Computed values

Ga3P2As (11-20) surface [P3m1, no. 156], 3.9 Å thick film
functional: DFT (LDA)
mean nearest-neighbor separation: 2.287 Å
slab thickness d between the centres of the outermost atoms: 2.578 Å
closest atom–atom distance: 2.263 Å

face-centered cubic tin (311) surface, 8.6 Å thick film
functional: DFT (r2SCAN)
remark: doubtful: the cells may differ in a second way, such as a distortion that only some of them made, so their differences needn't come from the stated change
electronic density of states near the Fermi level (within about 0.2 eV): 0.503 states/eV per atom

VNbAg2K4S8 [F222, no. 22]
functional: MS2
conduction-band effective mass: 4.48 m0

ZnSiN2 [P3m1], neutral Zn vacancy, under -0.75% of biaxial strain in the (0001) plane (on the ordered crystal's own axes), 36-atom cell
functional: DFT-PBEsol
remark: doubtful
total spin moment per cell: 0.220 μ_B
maximum site-projected spin moment: 0.046 μ_B

PdCoSi2 (001) surface [P21, no. 4], 9.2 Å thick film
functional: DFT-PBEsol
mean nearest-neighbor separation: 2.331 Å
slab thickness d between the centres of the outermost atoms: 8.083 Å
closest atom–atom distance: 2.272 Å

ordered Ta0.25Nb0.75SSe [P3m1, no. 156]
functional: optB88-vdW
remark: doubtful
electronic density of states near the Fermi level (within about 0.4 eV): 0.687 states/eV per atom

NbHfN2 [P-6m2, no. 187], O substitutional on N, 1 out of 18
functional: DFT-PBEsol
electronic density of states near the Fermi level (within about 0.4 eV): 0.341 states/eV per atom

MoW2S3Se3 [Cm, no. 8], isolated sheet, N = 2 layers
functional: optB88-vdW
theoretical direct gap Eg,dir: 1.557 eV

β-silicon nitride
functional: hybrid DFT (HSE06)
theoretical maximum bandgap in the neighbourhood of the Fermi energy: 5.717 eV
theoretical energy separation between the highest filled and lowest empty states: 5.717 eV
observed: Si3N4 (amorphous): band gap = 5.0 eV (stoichiometric)

WIn5AlO12 [P1, no. 1]
functional: DFT (r2SCAN)
energy relative to the composition-weighted average of Al6WO12 and In6WO12 in their R-3 forms: 16.55 meV per atom

MgSb2 [P21/m], (010) surface, 10.1 Å film
functional: optB88-vdW
WF: 3.91 eV

tetragonal barium tetrafluorostannate, isolated sheet, 1-layer
functional: PBE+D3(BJ)
CBM depth below vacuum: 1.42 eV

lonsdaleite germanium (11-20) surface, hydrogen-terminated film, 10.0 Å thick
functional: DFT (LDA)
ionization potential (IP): 4.59 eV

InAl2P3 [P3m1], (11-20) surface, 4.0 Å film
functional: PBE+D3
ionization potential (IP): 6.08 eV

FeKSe2 (001) surface [C2/c, no. 15], 10.4 Å thick film
functional: PET-OMat-S (machine-learned potential)
remark: not the ground state
γ_surf: 0.37 J/m^2

Bi3Ga2In [P3m1, no. 156], neutral Li in an interstitial position, 24-atom host supercell
functional: DFT-PBE
electronic density of states near the Fermi level (within about 0.4 eV): 0.155 states/eV per atom

TaCs3O8 [I-42m, no. 121]
functional: MACE-MPA-0 (machine-learned potential)
C44: 12.72 GPa
Voigt-Reuss-Hill Poisson ratio ν_VRH: 0.318
speed of sound (longitudinal, polycrystalline): 3.224 km/s
speed of sound (shear waves, polycrystal): 1.664 km/s
θD from elastic constants: 204.4 K

SnPbO2 [Pmm2, no. 25], isolated sheet, 1-layer
functional: rVV10
theoretical E_gap: 2.28 eV

Nb2W2S7Se [P3m1], neutral Nb interstitial, 36-atom cell
functional: DFT (LDA)
remark: doubtful: the average over energy may be far from the value at the Fermi level itself, and can even change the other way
electronic density of states near the Fermi level (within about 0.4 eV): 0.531 states/eV per atom

Sb2Se2Te [R3m, no. 160], isolated sheet, N = 3 layers
functional: HSE06@PBE
theoretical E_gap: 0.26 eV

CuPt-ordered GaP0.5As0.5 (11-20) surface, 8.0 Å thick film
functional: HSE06@PBE
theoretical E_gap: 1.81 eV
observed: bulk GaP0.5As0.5 (alloy, F-43m): band gap = 2.05 eV

CaCl2-type calcium bromide
functional: DFT-PBEsol
cell volume per atom: 32.0 Å³ per atom
observed: volume = 32.74 Å³/atom (diffraction)

Ga4C [R-3m, no. 166]
functional: DFT-PBE
formation energy: 0.28 eV/atom

3R-tungsten disulphide [R3m, no. 160]
functional: HSE06@PBE
theoretical E_gap: 1.35 eV
observed: optical gap = 2.07 eV (3R)

lead(II) iodide (001) surface [P42/mnm, no. 136], 11.8 Å thick film
functional: DFT (LDA)
CBM depth below vacuum: 4.26 eV

Sc2AsPO8 [I-4m2, no. 119]
functional: DFT-PBE
formation energy: -2.54 eV/atom

2H-MoSe2 [P63/mmc], neutral Se interstitial, 24-atom cell
functional: rev-vdW-DF2
remark: doubtful
total spin moment per cell: 0.215 μ_B
maximum site-projected spin moment: 0.064 μ_B

Rb4MoSe3S [R3m]
functional: DFT-PBE
cell volume per atom: 37.4 Å³ per atom

rutile-type chromium dioxide (100) surface, 8.8 Å thick film
functional: DFT-PBEsol
mean nearest-neighbor separation: 1.826 Å
slab thickness d between the centres of the outermost atoms: 8.420 Å
closest atom–atom distance: 1.764 Å

TiMoGeSi3 [C2]
functional: DFT-PBEsol
a-axis lattice constant: 4.709 Å
lattice parameter b: 8.289 Å
c lattice constant: 4.882 Å
crystal density: 5.974 g/cm³
mean nearest-neighbor separation: 2.522 Å
conventional unit-cell parameter β: 118.7 deg

Sn4GeSi3 [R3m], Al substituting for Si (next to 3 Ge and 1 Si), under +1% of biaxial strain in the (0001) plane, 1 in 12
functional: DFT-PBEsol
a-axis lattice constant: 4.266 Å
c lattice constant: 42.29 Å
mean distance between the dopant and its 4 nearest neighbours: 2.527 Å
volume change per atom: 0.573 %

ordered ZnSe0.5S0.5 [P-4m2, no. 115]
functional: HSE06@PBE
theoretical E_gap: 2.88 eV